DFT results

| crystal | symmetry | system | method | remark | result | expt. |
|---|---|---|---|---|---|---|
| PbFCl-type BaFI | - | - | DFT (LDA) | - | calculated Eg^dir 3.690 eV | - |
| lanthanum lutetium oxide LaLuO3 | #156 | - | DFT (PBEsol) | - | calculated Eg 4.14 eV | LaLuO3 (perovskite, Pnma): optical gap = 5.6 eV |
| CoNiAl2 | P4/mmm | +1% biaxial strain in the (001) plane | DFT (PBEsol) | - | lattice constant a 2.855 Å; length of lattice vector c 5.678 Å; ρ_calc 6.155 g/cm^3; mean nearest-neighbour distance 2.463 Å; shortest Ni–neighbor distance in the first coordination shell 2.479 Å; longest Ni bond length in the first coordination shell 2.479 Å | - |
| thallium chloride TlCl | #221 | - | DFT (PBEsol) | - | conduction-band effective mass 0.21 m_e | electron mass = 0.56 m_e (CsCl structure, polaron mass, R point) |
| ordered Sn0.5Ge0.5O2 | #65 | +1% uniaxial strain along [100] | rigid-ion Morse (force field) | - | ΔE vs. the undeformed cell 1.221 meV atom⁻¹; applied uniaxial stress (σ > 0 for tension) 3.655 GPa | - |
| baddeleyite (ZrO2) | - | - | HSE06@PBE | - | calculated Eg 5.59 eV | band gap = 5.3 eV |
| α-NaCoO2 | - | -3% uniaxial strain along [0001] | DFT (PBEsol) | without LO-TO splitting | ω_max(Γ) 585 1/cm | unstrained NaCoO2 (R-3m): highest zone-centre phonon = 586 cm⁻¹ (powder, Raman scattering) |
| ordered In0.5Ga0.5As | #156 | -0.75% biaxial strain in the (11-20) plane | DFT (PBEsol) | - | lowest Γ-point phonon frequency excluding acoustic modes (imaginary reported as negative) 41.23 1/cm | - |
| CuNiO2 | P4/mmm | - | DFT (PBE) | doubtful | E_form -0.46 eV atom⁻¹ | - |
| cadmium manganese oxide CdMn2O4 | #88 | - | SevenNet-0 (machine-learned potential) | not the ground state | mean atomic volume 12.5 A^3/atom | - |
| Fe3Co2Ni intermetallic | #65 | +1% biaxial strain in the (001) plane | DFT (PBE) | - | longest Fe bond length in the first coordination shell 2.964 Å; perpendicular strain ε⊥ along the (001) normal -1.774 % | - |
| NbNi2Ga intermetallic | #123 | - | DFT (PBE) | - | mean atomic volume 13.4 A^3/atom | - |
| TaMnGe4 | C2/m | -1.2% uniaxial strain along [010] | DFT (PBEsol) | - | lattice constant a 8.871 Å; b lattice parameter 3.278 Å; length of lattice vector c 6.518 Å; ρ_calc 9.906 g/cm^3; mean nearest-neighbour distance 2.621 Å; shortest Mn–neighbor distance in the first coordination shell 2.584 Å | - |
| Rb2Y2S3O | Pm | - | MACE-MPA-0 (machine-learned potential) | without LO-TO splitting | ω_max(Γ) 364 1/cm | - |
| ordered Sc0.6Ga0.4N | #71 | - | DFT (PBEsol) | - | mean atomic volume 10.5 A^3/atom | - |
| WN | P63/mmc | +1.5% biaxial strain in the (0001) plane | DFT (r2SCAN) | - | N(E) within ~0.2 eV of EF 0.300 states/eV per atom; ΔE vs. the undeformed cell 10.95 meV atom⁻¹; mean in-plane stress σ∥ (positive = tensile) 11.58 GPa | - |